With DFT-PBEsol, we obtain for Li2GeMoO6 (R-3, no. 148) (at 2 GPa) a hole mass (harmonic mean over directions) of 1.877 m_e.
Calculations on manganese thiophosphate (C2/m, no. 12) ((001) plane strained biaxially by -0.8%) with rev-vdW-DF2 yield a lattice constant a of 5.946 Å, a lattice constant b of 10.31 Å, a lattice constant c of 6.710 Å, a density of 3.074 g/cm³, a mean distance to the nearest neighbour of 2.144 Å and a shortest distance from P to its first shell of neighbours of 2.040 Å. Experiment gives MnPS3 (monoclinic layered, C2/m) a = 6.078, b = 10.533, c = 6.789 Å (single crystal, single-crystal XRD, on the paper's own axes).
Calculations on Sn2Al2Pd (P-3m1, no. 164) with PET-OMat-S (machine-learned potential) yield a shear modulus (Hill average) of 13.26 GPa, a Young's modulus (Hill average) of 37.17 GPa, an elastic constant C11 of 98.14 GPa, an elastic constant C12 of 71.11 GPa, an elastic constant C13 of 45.92 GPa and an elastic constant C33 of 69.16 GPa.
Calculations on ordered InP0.75As0.25 (Amm2, no. 38) with DFT-PBE yield a longest distance from In to its first shell of neighbours of 2.650 Å.
With DFT-PBE, we obtain for GaIn4P4As (Cm, no. 8) ((001) plane strained biaxially by +1%) a hole mass (harmonic mean over directions) of 0.104 m_e.
With PET-OMAD-S+D3(BJ) (machine-learned potential), we obtain for cubic perovskite caesium cadmium fluoride ((001) plane strained biaxially by -2.4%) an energy relative to the unstrained cell of 9.133 meV/atom and a mean in-plane stress, positive in tension of -3.681 GPa.
With DFT-PBEsol, we obtain for ordered Sn0.25Si0.75O2 (C2, no. 5) ((001) plane strained biaxially by +1.5%) a longest distance from O to its first shell of neighbours of 1.635 Å and a strain normal to the (001) plane of -0.034 %.
With rev-vdW-DF2, we obtain for SnGe3S2Se2 (Pm) (-1.2% uniaxial strain along [010]) a mean electron mass of 0.23 electron masses.
Calculations on BiAlO3 (R3m) (+1.5% biaxial strain in the (0001) plane) with DFT-PBEsol yield a mean electron mass of 0.31 electron masses.
Calculations on TlFeO3 (R-3c) (-3% biaxial strain in the (10-10) plane, other dimensions held) with DFT-PBE yield a net moment of 0.5 μB per atom.
Calculations on CaCdF4 (P4/mmm) with DFT-PBEsol yield a calculated band gap of 4.1 eV.
With PET-OMat-S (machine-learned potential), we obtain for PtMn3N (P-4m2, no. 115) (remark: doubtful) an energy of formation of -0.4 eV per atom.
With SCAN, we obtain for TiFeLaPbO6 (F-43m, no. 216) (remark: doubtful: the run may have ended in a false, metastable or unconverged electronic or spin state) a net moment of 0.2 μB per atom.
With DFT-PBE, we obtain for NiCuF4 (Cmmm, no. 65) (uniaxial strain ε = +3% along [100]) (remark: doubtful) a lattice constant a of 6.852 Å, a lattice constant b of 6.752 Å, a lattice constant c of 3.081 Å, a density of 4.619 g/cm³, a mean distance to the nearest neighbour of 2.032 Å and a shortest distance from F to its first shell of neighbours of 2.017 Å.
Calculations on platinum dialuminide (Fm-3m, no. 225) (at the lattice parameters of PtIn2) with optB88-vdW yield a calculated band gap of 0.0 eV.
Calculations on ordered Ge1.5Sn1.5N4 (P-6, no. 174) ((0001) plane strained biaxially by +2.4%) with HSE06@PBE yield a calculated band gap of 1.3 eV.
Calculations on aluminium (Fm-3m, no. 225) with DFT-PBEsol (remark: doubtful) yield a mean distance to the nearest neighbour of 2.842 Å and a mean distance from the Al site to its 12 nearest neighbours of 2.842 Å.
With DFT-PBEsol, we obtain for In4B4As3Sb5 (Pmm2, no. 25) a density of states within about 0.4 eV of the Fermi level of 0.202 states/eV per atom.
Calculations on Ga2AlP3 (Cm) (Cm order with 39% unlike pairs) with PET-OMAD-S (machine-learned potential) yield a volume of 20 Å³ per atom.
Calculations on BiNaRb2F6 (P4/mmm, no. 123) (at the lattice parameters of Cs2NaBiF6) with DFT-PBEsol (remark: without LO-TO splitting) yield a top optical phonon of 421 cm⁻¹.
Calculations on ordered Ta0.5Nb0.5P (P-6, no. 174) with PET-MAD-S 1.6 (machine-learned potential) yield an energy of formation of -0.4 eV per atom.
With PBE+U, we obtain for Ag2NiAlF7 (Imma) an energy of formation of -2.5 eV per atom.
With DFT (LDA), we obtain for a 2D sheet of BiAgPCl (remark: doubtful) a work function of 4.1 eV.
Calculations on CaPb2AsBi (P3m1) with PET-OMAD-S (machine-learned potential) yield a lowest optical phonon at the zone centre (negative if imaginary) of 43.15 cm⁻¹.